DFT results

| Formula | Symmetry | Functional | Calculated energy band gap [eV] | experimental value |
|---|---|---|---|---|
| CrSe2 | Pa-3, cubic | LDA (VWN) | 0.0 | CrSe2 (1H (trigonal prismatic) monolayer, P63/mmc): band gap = 0.75 eV (monolayer, film, nanostructure, scanning tunneling spectroscopy) |